Computed values

K2SrSnBr6 [R3], neutral Br vacancy (site 2 of 2), 30-atom cell
functional: DD-PBE0
remark: doubtful
theoretical widest gap near the Fermi level: 2.731 eV

Ruddlesden-Popper Sr2TiO4 [I4/mmm], W substituting for Ti, 1 in 9
functional: GAM
theoretical widest gap near the Fermi level: 2.056 eV
theoretical gap between filled and empty levels: 0.067 eV
measured: undoped Sr2TiO4 (I4/mmm): band gap 3.52 eV (powder, 295 K, diffuse reflectance)

CsHO [Pnma, No. 62], Rb substituting for Cs (Rb_Cs), 1 out of 16
functional: AM05
theoretical widest gap near the Fermi level: 3.690 eV
theoretical gap between filled and empty levels: 3.690 eV

15R-ZnS [R3m, No. 160], Nb substituting for Zn (Nb_Zn) (site 4 of 5), 20% Nb doping
functional: B3PW91
remark: doubtful: the moment doesn't fit the electron count, so bands are partly filled on this k-mesh
theoretical widest gap near the Fermi level: 0.959 eV
theoretical gap between filled and empty levels: 0.000 eV
net spin moment of the cell: 1.117 μB
largest spin moment on one atom: 0.646 μB
measured: undoped ZnS (β (cubic)): band gap 3.6 eV (direct)

Cd₂Zn₅Te₇ [R3m, No. 160], neutral Te vacancy (V_Te) (site 4 of 7), supercell of 42 atoms
functional: HSE06 hybrid DFT
theoretical widest gap near the Fermi level: 1.808 eV
theoretical gap between filled and empty levels: 1.808 eV

Ga₇AlAs₂Sb₆ [Cm, No. 8], neutral interstitial O atom (Oᵢ), supercell of 32 atoms
functional: DD-r²SCANH
theoretical widest gap near the Fermi level: 0.851 eV
theoretical gap between filled and empty levels: 0.851 eV

ZnB₂C₈N₈, neutral C vacancy (V_C) (site 1 of 2) in a sheet, supercell of 19 atoms
functional: HSE06 hybrid DFT
theoretical widest gap near the Fermi level: 5.297 eV
theoretical gap between filled and empty levels: 5.297 eV
net spin moment of the cell: 2 μB

CsICl₆ [R3̄m, No. 166], S substituting for Cl (S_Cl), 1 out of 24
functional: DFT-LDA
theoretical widest gap near the Fermi level: 1.279 eV
theoretical gap between filled and empty levels: 0.176 eV